r2SCAN run on intermetallic MgScCu₄ (space group F-43m), uniaxial strain ∥ [111]: -2% finished: lowest zone-center optical phonon frequency (negative if imaginary) = 118.9 cm-1
PBEsol run on strontium titanium carbide SrTi₂C₂ (space group I4/mmm) finished: K0 = 72 GPa
HSE06 run on barium strontium scandium oxide BaSr₂Sc₄O₉ (space group R-3m) finished: computed bandgap energy = 4.2 eV
r2SCAN run on Sc2HfO2 (space group Immm), on the lattice of Sc2HfN2 finished: average DOS within approximately ±0.2 eV of the Fermi level = 0.675 states/eV per atom
LDA run on hafnium selenide HfSe₂ (space group R-3m), with the lattice vectors of TiSe₂ finished: average DOS within approximately ±0.2 eV of the Fermi level = 0.184 states/eV per atom, ⟨vF⟩ = 5.073 10⁵ m/s
PBEsol run on Cs₂SeCl₄Br₂ (space group I4/mmm) finished: hole effective mass mh* harmonically averaged over directions = 2.061 m₀, arithmetic mean of the Voigt and Reuss shear moduli = 6.61 GPa, aggregate Young's modulus Y (VRH) = 16.61 GPa, elastic stiffness constant C11 = 21.61 GPa, elastic stiffness constant C12 = 5.58 GPa
SCAN+rVV10 run on intermetallic Ni₂Ga₂Sn (space group P-3m1) finished: average DOS within approximately ±0.2 eV of the Fermi level = 0.245 states/eV per atom
PBEsol run on gold indium bismuth antimonide Au₂In₂BiSb (space group P-4m2), (001) biaxial strain, ε∥ = +3%, ε⊥ = 0 (remark: without LO-TO splitting) finished: highest optical phonon frequency at Γ = 118 cm-1
PET-OMat-S (machine-learned potential) run on intermetallic ZrTa₂Mo₆ (space group P-31m) finished: ΔHf = -0.1 eV per atom
rVV10 run on Na₃Sr₃AsSb₂ (space group P-62m) finished: lowest zone-center optical phonon frequency (negative if imaginary) = 82.51 cm-1
r2SCAN run on Zn9Li (space group P4/mmm) finished: ρ = 6.872 g/cc, mean NN distance = 2.712 Å, unit-cell parameter a = 2.738 Å, lattice parameter c = 19.18 Å, mean bond length between the Zn site and its 12 nearest neighbours = 2.726 Å
HSE06 run on MgGa2SiO6 (space group R3) finished: computed minimum direct band gap = 5.785 eV
optB88-vdW+SOC run on Ta3Mn2Fe (space group P4/mmm), on the lattice of V3Mn2Fe finished: average DOS within approximately ±0.2 eV of the Fermi level = 0.503 states/eV per atom, maximum site-projected spin moment = 0.375 μ_B, highest atom-resolved orbital moment mL in absolute value = 0.013 μ_B
r2SCAN run on Cd2Mg3STe4 (space group R3m) finished: average volume per atom = 32 Å^3/atom
PET-MAD-S 1.6 (machine-learned potential) run on chalcopyrite CuInS2 (space group I-42d), -3% biaxial strain in the (100) plane finished: average volume per atom = 21 Å^3/atom [lab value: unstrained CuInS2 (I-42d): volume 21.22 Å³/atom (diffraction)]
N12 run on intermetallic Fe₅Ga (space group Cmmm) finished: computed bandgap energy = 0.0 eV
evGW@r2SCAN run on indium gallium aluminum arsenide InGaAl₄As₆ (space group P3m1) finished: computed minimum direct band gap = 1.674 eV
HSE06 run on Li₃PTe₄ (space group P-43m) finished: lowest zone-center optical phonon frequency (negative if imaginary) = 42.94 cm-1
r2SCAN run on Ba2Bi2O2S3 (space group C2/m), -1.5% biaxial strain in the (100) plane finished: lowest zone-center optical phonon frequency (negative if imaginary) = 46.24 cm-1, relative permittivity εr (electronic contribution, averaged over directions) = 6.879, directionally averaged long-wavelength refractive index = 2.623
M06-SX run on Al₃NAs₂ (space group I-4m2), uniaxial strain ∥ [110]: +0.75% finished: computed minimum direct band gap = 1.219 eV
SevenNet-l3i5 (machine-learned potential) run on titanium gold nickel boride Ti₂Au₄Ni₂B (space group I4/mmm) finished: lowest zone-center optical phonon frequency (negative if imaginary) = -61.53 cm-1
PET-OMat-S (machine-learned potential) run on AlIn₃Sb₂Bi₂ (space group Fmm2) finished: K0 = 35 GPa
PBEsol run on KBaSc2O6 (space group P4/mmm) finished: lowest zone-center optical phonon frequency (negative if imaginary) = 102.2 cm-1, ab-plane electron-phonon resistivity at 300 K = 49.08 micro-ohm cm, c-axis electron-phonon resistivity at 300 K = 63.57 micro-ohm cm, electron-phonon coupling constant λ = 0.411, mean free path of electrons at 300 K = 2.542 nm
PBEsol run on D022 NbPd₃, +5.4% shear deformation between [110] and [001] finished: computed bandgap energy = 0.0 eV